At the r²SCAN level, CuInO2 (space group P4mm) shows a density of states within about 0.2 eV of the Fermi level of 0.357 states/eV per atom and a mean Fermi velocity of 5.019 10⁵ m/s.
According to rev-vdW-DF2, La2CoNi (space group R3m, rhombohedral) (at p = 2 GPa) has a density of states within about 0.2 eV of the Fermi level of 1.103 states/eV per atom.
At the LDA level, Fe2Co3Ni3 (space group P-4m2, tetragonal) shows a density of states within about 0.2 eV of the Fermi level of 0.845 states/eV per atom, a spin polarisation near the Fermi level of -52.14 % and a largest spin moment on one atom of 2.668 μB.
According to PBEsol, face-centered cubic Co (under biaxial strain of -2.4% in the (001) plane) has a density of states within about 0.2 eV of the Fermi level of 1.143 states/eV per atom, a mean Fermi velocity of 3.685 10⁵ m/s, a spin polarisation near the Fermi level of -72.31 %, a largest spin moment on one atom of 1.594 μB, an energy relative to the unstrained cell of 11.29 meV/atom and a mean in-plane stress, positive in tension of -7.684 GPa. In experiments on Co (cubic close-packed (fcc), nanocrystalline, Fm-3m), the ordered moment is 1.8 μB (film, 21.6 nm, for Co, 300 K, SQUID magnetometry).
According to PBE+D3(BJ)+SOC, α-Sn (space group Fd-3m, cubic) (under uniaxial strain of -1.5% in the [111] direction) has a density of states within about 0.2 eV of the Fermi level of 0.065 states/eV per atom.
At the LDA level, corundum V2O3 (space group R-3c) shows a density of states within about 0.2 eV of the Fermi level of 0.970 states/eV per atom and a largest spin moment on one atom of 0.426 μB. Experimentally, it has an ordered moment of 1.2 μB (for V).
According to PBEsol, Hf2Zr2N3 (space group R3m, rhombohedral) has a density of states within about 0.2 eV of the Fermi level of 0.632 states/eV per atom.
According to r²SCAN+SOC, Pb2Zr2P3Cl3 (space group P-6m2, hexagonal) (remark: doubtful) has a density of states within about 0.2 eV of the Fermi level of 0.495 states/eV per atom.